Simulation summary

According to DFT (PBEsol), ordered Cd₀.₅Hg₀.₅S (I4̄2d) has an incompressibility of 61 GPa.
At the LDA (VWN) level, Zr2PbGeS6Se2 (Cm) shows a calculated E_gap of 0.39 eV.
At the evGW0@r²SCAN level, ZnTe (P6₄22) (-0.8% strain applied along the [11̄00] axis) shows a calculated E_gap of 1.50 eV. As measured, unstrained ZnTe (F-43m) has a band gap of 2.2 eV (approximate).
According to SevenNet-l3i5 (machine-learned potential), La2AuGe (Fm-3m) has a lowest zone-center optical phonon frequency (negative if imaginary) of 48.83 cm-1.
At the PBEsol+D3 level, ordered Zn₀.₂₅Cd₀.₅Hg₀.₂₅S₀.₇₅Se₀.₂₅ (Pm) (remark: doubtful: it includes the strain energy of another functional's geometry) shows a mixing energy relative to Cd₃HgS₃Se and Zn₃HgS₃Se in the Pm structure of 11.35 meV atom⁻¹.
At the HSE06+D3(BJ) level, trigonal Se (P3₁21) (-1% (0001) biaxial strain) shows a calculated E_gap of 1.53 eV. As measured, unstrained Se (hexagonal, P3121) has a band gap of 1.74 eV (300 K).
According to HSE06 hybrid DFT, NiTiSi₄ (R3̄m) has a volume per atom of 14.5 A^3/atom.
At the PBEsol+DMFT level, RhBaAsO₆ (P312) shows a highest long-lived on-site d-electron moment in the paramagnetic (PM) phase of 1.281 μ_B and a largest instantaneous d-shell magnetic moment of 1.810 μ_B.
According to optB88-vdW, RhIrMo₂ (P4/mmm) (+0.8% (001) biaxial strain) has a volume per atom of 15.1 A^3/atom.
According to r2SCAN meta-GGA, GaPtMo₆ (Pm3̄) has a volume per atom of 15.3 A^3/atom.
At the HISS level, GaAgMg₂Te₄ (I4̄2m) shows a C13 of 35.63 GPa, a C33 of 55.09 GPa, a C44 of 21.39 GPa, a νH of 0.332, a longitudinal sound speed in the polycrystalline material of 3.647 km s⁻¹ and a polycrystalline shear wave velocity of 1.828 km s⁻¹.
According to HISS, AgCuF6 (R-3) has an incompressibility of 31 GPa.
At the DFT (PBEsol) level, GaCuZr (F4̄3m) shows a formation energy from the elements of -0.41 eV per atom.
At the r²SCAN+D4 level, cotunnite-type CaF₂ shows a volume per atom of 12.2 A^3/atom. As measured, CaF2 (Fm-3m) has a volume of 13.59 Å³/atom (298 K, diffraction).
At the PET-OMat-S (machine-learned potential) level, PtNbSi (P6₃mc) shows an isotropic shear modulus μ (Hill approximation) of 52.90 GPa, a Young's modulus E in the Hill approximation of 144.8 GPa, a C11 of 275.7 GPa, a C12 of 184.2 GPa, a C13 of 139.9 GPa and a C33 of 212.3 GPa.
According to PET-OMat-S (machine-learned potential), ordered SnS₀.₄Se₀.₂Te₀.₄ (C2/m) has a lowest zone-center optical phonon frequency (negative if imaginary) of -53.19 cm-1.
At the HSE06 hybrid DFT level, hexagonal InGaO3 (P63/mmc) (-0.75% uniaxial strain along [11-20]) shows a calculated minimum vertical band gap of 3.540 eV. Experiment gives unstrained InGaO3 (β-Ga2O3 type, C2/m) a band gap of 3.3 eV (approximate).
According to OFR2, RhKO₂ (P3̄m1) has a harmonic mean of the directional hole effective masses of 3.080 mₑ.
According to r2SCAN meta-GGA, SrSbBiO6 (P312) has a lowest zone-center optical phonon frequency (negative if imaginary) of 109.5 cm-1, a mean clamped-ion dielectric constant of 3.666, an orientationally averaged refractive index in the long-wavelength limit of 1.915 and a signed birefringence (nε − nω) of -0.263.
At the PBEsol+D3(BJ) level, AlSr₂GeP (P2₁/m) (at the lattice parameters of Ca₂AlGeP) shows a DOS near EF (about ±0.2 eV) of 0.047 states/eV per atom.
At the GW (G0W0 from r²SCAN) level, NiK₄P₂S₈ (P1̄) shows a calculated minimum vertical band gap of 2.961 eV.
According to vdW-DF-cx, Sr2AsBr (R-3m) (+3.6% biaxial strain in the (0001) plane) has a calculated E_gap of 1.39 eV.
At the DFT (PBEsol) level, GaIn₅Sb₅As (P3m1) shows a C44 of 19.57 GPa, a νH of 0.295, a Vickers hardness (empirical model) of 3.255 GPa, a longitudinal sound speed in the polycrystalline material of 3.622 km s⁻¹, a polycrystalline shear wave velocity of 1.954 km s⁻¹ and a θD^el of 203.4 K.
According to r2SCAN meta-GGA, Pt₆YB₂ (P6/mmm) has an e-ph resistivity at 300 K (I ∥ ab) of 9.220 μΩ-cm, a phonon-limited electrical resistivity ρc at 300 K of 6.814 μΩ-cm, an electron-phonon interaction constant lambda of 0.227 and an electronic mean free path at T = 300 K of 17.50 nm.